First-principles data

| formula | symmetry | system | method | remark | result | experiment |
|---|---|---|---|---|---|---|
| Zr2RuSi2 | Immm, orthorhombic | - | BEEF-vdW | - | volume per atom 16.9 Å³/atom | - |
| IrPt4 | I4/m, tetragonal | - | PET-OMat-S (machine-learned potential) | - | elastic tensor component C44 90.72 GPa; isotropic Poisson ratio (VRH) 0.372; v_L (polycrystal) 4.051 km/s; polycrystalline shear wave velocity 1.828 km/s; Debye temperature from elastic constants 246.7 K | - |
| Au3Al2 | I4/mmm, tetragonal | - | LDA | doubtful: it includes the strain energy of another functional's geometry | E_form -0.36 eV/atom | - |
| AgGe2SiP4 | Fmm2, orthorhombic | - | HSE06 | - | density of states within about 0.2 eV of the Fermi energy 0.131 states/eV per atom | - |
| Ti3N2O3 | Cmcm, orthorhombic | - | r2SCAN | - | E_form -2.61 eV/atom | - |
| rhombohedral WS2 | - | -2.4% [1-100] uniaxial strain | optB86b-vdW | without LO-TO splitting | highest phonon wavenumber at q = 0 (without LO–TO splitting) 433 1/cm | unstrained WS2 (P63/mmc): highest zone-centre phonon = 438.3 cm⁻¹ (powder, 300 K, infrared reflectance) |
| Nb3W | Pm-3n, cubic | [001]–[110] shear strain: +3.38% | r2SCAN | without LO-TO splitting | highest phonon wavenumber at q = 0 (without LO–TO splitting) 255 1/cm | - |
| ordered Cs0.25Rb0.75HSe | P1, triclinic | -2% [100] uniaxial strain | PET-OMat-S (machine-learned potential) | - | strain-induced change in total energy 0.895 meV per atom; σ (uniaxial, tension positive) -0.474 GPa | - |
| MoPt2Ni | P4/mmm | - | r2SCAN | - | lowest optical phonon frequency at Γ (imaginary shown as negative) 90.40 1/cm | - |
| ordered Cs0.25Rb0.5K0.25H | Cmmm, orthorhombic | - | HSEsol | - | volume per atom 26.1 Å³/atom | - |
| Mg5ZnTe3Se3 | R3 | - | PBEsol | - | orientationally averaged effective hole mass (harmonic average) 0.406 m_e; Voigt–Reuss–Hill shear modulus 13.86 GPa; aggregate Young's modulus Y (VRH) 37.52 GPa; elastic tensor component C11 64.01 GPa; elastic tensor component C12 36.05 GPa; elastic tensor component C13 30.45 GPa | - |
| SrAlSi | I41md, tetragonal | at the lattice parameters of SrGaSi | OFR2 | - | density of states within about 0.2 eV of the Fermi energy 0.418 states/eV per atom | - |
| W3VC4 | Pmm2 | - | LAK | doubtful: it includes the strain energy of another functional's geometry | E_form -0.13 eV/atom | - |
| h-BN | P63/mmc, hexagonal | at 8 GPa | HSE06+BSE | - | binding energy of the first direct exciton 0.571 eV; 589 nm refractive index with excitonic contributions included 2.266 | BN (3-coordinated, P63/mmc) at ambient pressure: refractive index = 1.952 (at 589 nm, mean over crystal directions); BN (hBN, P63/mmc) at ambient pressure: exciton binding energy = 149 meV (single crystal, optical absorption and cathodoluminescence) |
| HfZr3C2N2 | Pmmm | - | HSE12 | - | density of states within about 0.2 eV of the Fermi energy 0.175 states/eV per atom | - |
| NaLaHfSnO6 | R3, rhombohedral | - | LDA | doubtful | orientationally averaged effective hole mass (harmonic average) 2.675 m_e | - |
| β-ZnMoO4 | - | -3% (100) biaxial strain | PET-OMat-S (machine-learned potential) | - | lowest optical phonon frequency at Γ (imaginary shown as negative) 103.5 1/cm | - |
| TiCo2Al2 | I4/mmm, tetragonal | - | rVV10+SOC | - | net magnetic moment μ 0.51 μ_B/atom | - |
| Sc4Cu4O4SSe3 | P4mm, tetragonal | - | PBEsol | - | m_e* 1.70 m_e | - |
| Ti3V3C2N4 | P3m1, trigonal | - | r2SCAN | - | E_form -1.33 eV/atom | - |
| CsAg2Bi | Pmmn, orthorhombic | - | HSE06 | - | density of states within about 0.4 eV of the Fermi energy 0.109 states/eV per atom; Voigt–Reuss–Hill shear modulus 8.28 GPa; aggregate Young's modulus Y (VRH) 21.75 GPa; maximum zone-centre phonon frequency ω_max of the modelled cell 152.1 1/cm; isotropic Poisson ratio (VRH) 0.314; v_L (polycrystal) 2.155 km/s | - |
| Hf2CrN3 | Immm, orthorhombic | - | r2SCAN | - | lowest optical phonon frequency at Γ (imaginary shown as negative) 132.6 1/cm | - |
| alpha-GeTe | R3m, rhombohedral | - | PBEsol | - | volume per atom 26.2 Å³/atom | GeTe (Fm-3m): volume = 27.27 Å³/atom (diffraction) |
| KInSe2 | P-3m1, trigonal | - | DD-r2SCANH | - | calculated smallest direct gap 2.720 eV | KInSe2 (C2/c): band gap = 2.71 eV (film, UV/visible spectroscopy) |
| SrAg2Au | R3m, rhombohedral | - | PBEsol | - | ρ × λ (directional average) 16.21 10⁻¹⁶ Ω m²; ρλ figure of merit for basal-plane transport 13.56 10⁻¹⁶ Ω m²; ρλ along the c-axis 26.68 10⁻¹⁶ Ω m²; isotropic Poisson ratio (VRH) 0.316; v_L (polycrystal) 3.020 km/s; polycrystalline shear wave velocity 1.566 km/s | - |
| Cd2HgZn3S6 | P3m1, trigonal | +1% (10-10) biaxial strain | HSEsol+SOC | - | calculated band gap E_g 1.65 eV | - |
| ordered PbSi0.25Ge0.75 | Pmm2, orthorhombic | - | SevenNet-l3i5 (machine-learned potential) | doubtful: it relaxed to a cell whose proportions differ from the given one's by over 8% | E_form 0.17 eV/atom | - |
| ordered Cd0.8Zn0.2S | I-4m2, tetragonal | - | PBEsol | - | bulk modulus B_0 64 GPa | - |
| 1T-Gd2CCl2 | P-3m1 | - | HSE06+D3(BJ) | - | net magnetic moment μ 2.80 μ_B/atom | - |
| ordered Hf0.25Ti0.75C | Cmmm, orthorhombic | - | HISS | - | volume per atom 10.5 Å³/atom | - |
| ZrTa3SiGe3Te4 | Cm, monoclinic | - | r2SCAN+D3(BJ) | - | density of states within about 0.4 eV of the Fermi energy 0.378 states/eV per atom; maximum zone-centre phonon frequency ω_max of the modelled cell 355.3 1/cm; enthalpy of mixing ΔH_mix from the I4mm end members ZrTa3Si4Te4 and ZrTa3Ge4Te4 1.978 meV per atom | - |
| Cu3CdZn2O6 | P3m1, trigonal | - | r2SCAN | - | net magnetic moment μ 0.24 μ_B/atom | - |